Computed values

[DFT-PBEsol] Ca3Al2Te6 (R3), -2% biaxial strain in the (0001) plane: computed E_g = 1.2 eV
[mBJ] TaIrGe (F-43m): effective mass of electrons = 0.29 m0
[r2SCAN+D3(BJ)-ATM] InGaZnO4 (R3m), at 2.5 GPa: computed E_g = 1.8 eV; vs experiment: InGaZnO4 (R-3m) at ambient pressure: band gap 3.5 eV (single crystal)
[DFT (LDA)] Sr3PbS4 (P4/mmm): formation energy from the elements = -1.9 eV/atom
[DFT (LDA)] rock-salt GeSe (Fm-3m): average volume per atom = 21 Å3/atom; vs experiment: GeSe (Pnma): volume 22.91 Å³/atom (diffraction)
[PET-OMAD-S+D3(BJ) (machine-learned potential)] ordered Mg0.2Cd0.8S (I-4): lowest optical-branch frequency at the BZ center (negative for an imaginary mode) = 54.28 cm-1, directionally averaged lattice thermal conductivity κ_L at room temperature = 6.329 W m⁻¹ K⁻¹, lattice thermal conductivity perpendicular to the c axis at room temperature = 6.406 W m⁻¹ K⁻¹, κ_L along the c axis at room temperature = 6.174 W m⁻¹ K⁻¹, mean κ_lat of the monoisotopic crystal at room temperature = 6.468 W m⁻¹ K⁻¹
[OFR2] CuZn2Ge (P63/mmc): formation energy from the elements = 0.1 eV/atom
[HISS+SOC] ordered PbSe0.5S0.25Te0.25 (Cm), +2% uniaxial strain along [001] (remark: doubtful: the k-points may have missed a band edge, or a crossing of bands): computed minimum direct energy gap = 0.798 eV
[DFT-r2SCAN] ordered MnS0.25Te0.75 (R3m), on the lattice of Zn4STe3: mean nearest-neighbor separation = 2.538 Å, average nearest-neighbor distance at the 4-coordinate Mn site = 2.585 Å
[LAK] In4Ga2As3Sb3 (P3m1): computed E_g = 0.0 eV
[DFT-r2SCAN] CoIr3Sb4Te4 (R3), -1.2% biaxial strain in the (0001) plane: average volume per atom = 22 Å3/atom
[r2SCAN0] Ga4Al2BP7 (R3m): computed E_g = 2.3 eV